DFT results

CuAlO2 [I-42d] was studied in rigid-ion Morse (force field), where its bulk modulus B equals 200 GPa. Measurements on CuAlO2 (R-3m) find a bulk modulus of 200 GPa (high-pressure X-ray diffraction).
Ni was studied in GGA-PBE, where its bulk modulus B equals 195 GPa. In experiments on Ni (Fm-3m), the bulk modulus is 176 GPa (fcc, polycrystal).